First-principles data

DFT-PBEsol run on ordered InGa0.5Al0.5O3 (No. 187), +1% (0001) biaxial strain finished: calculated energy gap = 1.71 eV
r2SCAN+D3(BJ) run on MoSSe (Cm), at 2 GPa finished: calculated energy gap = 0.66 eV [experimental value: MoSSe (Janus 1H monolayer, P3m1): optical gap 1.75 eV (monolayer, 77 K, photoluminescence)]
DFT-PBEsol run on InGaAs2 (P3m1), +1.6% biaxial strain in the (0001) plane, other dimensions held finished: calculated energy gap = 0.00 eV [experimental value: unstrained Ga0.5In0.5As (alloy, F-43m): band gap 0.81 eV]
DFT-PBE run on GeTi2O6 (C2), on the lattice of HfTi2O6 finished: calculated energy gap = 3.11 eV
PBE+U run on ZnMnCdS3 (No. 44), +1.5% biaxial (001) strain at constant perpendicular cell length finished: calculated energy gap = 2.08 eV
DFT-PBEsol run on ordered Zr0.75Hf0.25O2 (No. 47) finished: calculated energy gap = 3.34 eV
DFT (LDA) run on AgInTe2 (P-4m2), at 1.5 GPa finished: calculated energy gap = 0.00 eV [experimental value: AgInTe2 (I-42d) at ambient pressure: band gap 1.0 eV (approximate)]
WC run on MgSiO3 (No. 155) finished: calculated energy gap = 4.79 eV [experimental value: MgSiO3 (enstatite, Pbca): band gap 8.8 eV (300 K, normal-incidence specular reflectance)]